Simulation summary

With DFT (r2SCAN), we obtain for B1 aluminium nitride a mean electronic dielectric constant ε$_∞$ of 4.749, a static refractive index n(0) averaged over directions of 2.179 and a refractive index difference n$_e$ − n$_o$ of 0.000. As measured, AlN (P63mc) has an electronic permittivity of 4.6 and a refractive index of 2.043 (extrapolated to infinite wavelength). Calculations on InSc2GaN4 (I-4m2) with DFT-PBE yield a length of lattice vector a of 4.576 Å, a length of lattice vector c of 8.857 Å, a crystal density of 5.918 g/cm^3, an average nearest-neighbor distance of 2.185 Å, a shortest In–X distance (X in the first shell) of 2.264 Å and a longest In bond length in the first coordination shell of 2.289 Å. With PW91, we obtain for Ca$_2$Cd$_2$SbAsI$_2$ (Fmm2, #42) (+2.4% shear, axes [001] and [100]) a calculated VBM–CBM gap of 1.12 eV. With DFT (r2SCAN), we obtain for calcium zinc oxide (CaZn$_3$O$_4$) (Amm2, #38) an average volume per atom of 13.7 Å³ per atom. Calculations on strontium lead zirconium oxide (SrPbZr$_2$O$_6$) (Pmm2, #25) (in the unit cell of BaPbZr$_2$O$_6$) with HSE06@PBE yield a calculated min. direct gap of 4.798 eV. Calculations on potassium metatantalate (KTaO$_3$) (Pm$\bar{3}$m, #221) (-2.4% biaxial strain parallel to (001)) with DFT-PBEsol (remark: doubtful) yield a hole effective mass m$_h$* harmonically averaged over directions of 1.413 m0. Calculations on ordered Sr$_{0.5}$Ca$_{0.5}$TiO$_3$ (I$\bar{4}$2m, #121) (-4.5% biaxial strain parallel to (001)) with PET-OMat-S (machine-learned potential) yield an average volume per atom of 11.2 Å³ per atom. Calculations on ordered Ba$_{0.5}$Ca$_{0.5}$Al$_4$ (Cmmm, #65) with DFT-PBEsol yield a formation energy from the elements of -0.23 eV/atom. Calculations on Rb4K2Ni2O5 (P42/mnm) with PBE+U yield a maximum local spin moment of 1.600 μ_B. Calculations on barium yttrium tantalum fluoride (Ba$_2$YTaF$_{12}$) (C222, #21) (uniaxial ε_[010] = +2%, ε$_⊥$ = 0) with DFT-PBEsol (remark: doubtful: the differences between the cells may be largely numerical noise or rounding) yield a hole effective mass m$_h$* harmonically averaged over directions of 5.774 m0. With SevenNet-l3i5 (machine-learned potential), we obtain for Ni (I4/mmm) an average volume per atom of 10.9 Å³ per atom. In the lab, Ni (Fm-3m) shows a volume of 10.94 Å³/atom (293 K, diffraction). Calculations on ordered Mg$_{0.5}$Zn$_{0.5}$Te (R3m, #160) with DFT (r2SCAN) yield a calculated VBM–CBM gap of 1.92 eV. Calculations on ordered Hf$_{0.25}$Zr$_{0.5}$Ti$_{0.25}$O$_2$ (C222, #21) (uniaxially strained by -1.6% along [001]) with DFT-PBEsol yield a total energy per atom referenced to zero strain of 1.314 meV per atom and a stress along the uniaxial loading direction (positive for tension) of -1.968 GPa. Calculations on zinc-blende molybdenum mononitride with DFT (LDA) yield an electronic density of states near the Fermi level (within about 0.2 eV) of 1.007 states/eV per atom and an average v$_F$ of 3.974 10⁵ m/s. Calculations on h-scandium(III) nitride (P6$_3$/mmc, #194) with DFT-PBE yield an elastic-constant Debye temperature T$_D$ of 614.1 K. Experimentally, ScN (Fm-3m) has a Debye temperature of 721 K. Calculations on cesium strontium arsenide (Cs$_5$Sr$_2$As$_3$) (I4/mmm, #139) (+1.5% biaxial strain parallel to (100)) with r²SCANh yield a calculated VBM–CBM gap of 0.70 eV. With DFT-PBEsol, we obtain for dicobalt phosphide (Co$_2$P) (Fm$\bar{3}$m, #225) (in the unit cell of Ir$_2$P) an average nearest-neighbor distance of 2.399 Å and a mean bond length between the Co site and its 4 nearest neighbours of 2.399 Å. Calculations on intermetallic MnFeCo$_3$Pt$_3$ (R$\bar{3}$m, #166) with DFT-PBEsol yield a formation energy from the elements of -0.08 eV/atom. Calculations on rutile tin(IV) oxide (uniaxially strained by -3% along [001]) with MACE-MPA-0 (machine-learned potential) yield an average volume per atom of 12.4 Å³ per atom. Experimentally, unstrained SnO2 (P42/mnm) has a volume of 11.91 Å³/atom (diffraction). With DFT-PBEsol, we obtain for Zn5S2Se2Te (I-4m2) (remark: doubtful) a static dielectric constant of 10.4. With DFT-PBE, we obtain for LiPtO$_6$Cl (P312, #149) a lowest zone-centre optic mode frequency (negative when imaginary) of 102.2 1/cm. Calculations on CuAu-ordered GaSb$_{0.5}$As$_{0.5}$ with DFT (r2SCAN) yield a G$_{Hill}$ of 38.60 GPa, a VRH-averaged elastic modulus E of 95.57 GPa, a C$_{11}$ of 117.7 GPa, a C$_{12}$ of 21.46 GPa and a C$_{13}$ of 42.47 GPa. Calculations on MgInS$_2$I (P2/m, #10) with DFT-PBEsol yield a crystal density of 4.187 g/cm^3, an average nearest-neighbor distance of 2.567 Å, a length of lattice vector a of 4.638 Å, a unit-cell edge length b of 3.789 Å, a length of lattice vector c of 7.652 Å and a conventional unit-cell parameter β of 103.2 degrees. Calculations on ordered ZnS$_{0.2}$Se$_{0.8}$ (R3m, #160) (+1% equibiaxial strain in (0001), other strain components zero) with Stillinger-Weber (force field) yield a total energy per atom referenced to zero strain of 2.143 meV per atom and a mean in-plane stress σ$_∥$ (positive = tensile) of 1.522 GPa. With LAK, we obtain for CoNiGeSi (Pm) (+1% biaxial strain in the (001) plane) an electronic density of states near the Fermi level (within about 0.4 eV) of 0.306 states/eV per atom. With DFT (r2SCAN), we obtain for In$_6$P$_5$As (C222, #21) an electron effective mass of 0.06 m0. With DFT-PBEsol, we obtain for a free-standing 2D crystal of tin platinum selenide (SnPt$_4$Se$_{10}$) a length of lattice vector a of 3.723 Å, a unit-cell edge length b of 32.13 Å, an average nearest-neighbor distance of 2.511 Å, a thickness excluding van der Waals radii of 3.018 Å, a shortest Se–X distance (X in the first shell) of 2.494 Å and a longest Se bond length in the first coordination shell of 2.698 Å. With DFT (LDA), we obtain for anhydrite II (anhydrous calcium sulfate) (uniaxial ε_[100] = +1.6%, ε$_⊥$ = 0) (remark: doubtful) a hole effective mass m$_h$* harmonically averaged over directions of 3.569 m0. With DFT (r2SCAN), we obtain for tantalum niobium silicide (Ta$_2$NbSi$_6$) (C222, #21) (+1.5% biaxial strain parallel to (001)) a calculated VBM–CBM gap of 0.00 eV. With DFT (LDA), we obtain for HgCdSeTe (P4/mmm) (remark: without LO-TO splitting) a highest optical phonon frequency at Γ of 155 1/cm. With DFT-PBEsol, we obtain for ordered Zr$_{0.5}$Ti$_{0.5}$O$_2$ (I$\bar{4}$m2, #119) (-2% biaxial strain parallel to (001)) an average volume per atom of 12.6 Å³ per atom. Calculations on NaLiTa2Se6 (R3) with DFT (r2SCAN) (remark: doubtful: it includes the strain energy of another functional's geometry) yield a formation energy from the elements of -0.89 eV/atom.